Computed values

LaIr3 [No. 166] by RPBE => volume 19.1 Å³ per atom
K4Ge(P2S6)2 [C2/c] by PBE0 => volume 28.3 Å³ per atom; vs lab value: volume = 25.91 Å³/atom (293 K, diffraction)
GdRh [Pm-3m] by PET-OMat (a learned potential that was trained on PBE), at its own relaxed structure and not DFT's => formation energy -0.77 eV per atom; vs lab value: formation enthalpy = -144.8 kJ/mol (powder, direct synthesis calorimetry)
Tm2S3 [Ia-3] by HSEsol => volume 23.7 Å³ per atom; vs lab value: volume = 24.35 Å³/atom (diffraction)
molybdenum tribromide [No. 59] by r2SCAN+rVV10 => calculated band gap 1.92 eV
orthorhombic perovskite calcium zirconate by r2SCANh => bulk modulus 167 GPa; vs lab value: bulk modulus = 154 GPa (GdFeO3-type perovskite, isothermal, from high-pressure compression)
tetradymite-type Sb2Te2Se [No. 166] by LAK => formation energy -0.12 eV per atom
PbFeO(BO3) [Pnma] by MS2 => volume 11.5 Å³ per atom; vs lab value: volume = 12.43 Å³/atom (diffraction)
γ-copper(I) bromide, at the r²SCAN equilibrium geometry by RPA => bulk modulus 44 GPa; vs lab value: bulk modulus = 36.6 GPa (powder, high-pressure neutron diffraction)
scheelite-type europium(II) tungstate by r2SCAN+rVV10 => formation energy -2.90 eV per atom
beta-beryllium iodide by HSEsol => calculated least direct gap 5.01 eV
Cs3Cu2I5 [No. 62] by revTPSS (remark: it relaxed far from the starting structure) => lattice constant a 10.291 Å, lattice constant b 11.785 Å, lattice constant c 14.454 Å; vs lab value: a = 10.174, b = 11.653, c = 14.362 Å (diffraction, on the paper's own axes)
lithium gallium selenide [No. 33], at the r²SCAN equilibrium geometry by B3LYP => calculated band gap 3.48 eV; vs lab value: band gap = 3.34 eV (single crystal, 298 K)
CsCl-type thallium bromide by HSEsol (remark: of the electrons alone, at long wavelengths) => refractive index 2.39, birefringence 0.000; vs lab value: refractive index = 2.384 (CsCl type, at 650 nm)
mullite-type BiMn2O5 by SCAN (remark: in its own antiferromagnetic order) => magnetic moment 0.00 μB per atom
CsPbI2Br [No. 62] by DFT-PBE => lattice constant b 11.828 Å, lattice constant c 8.780 Å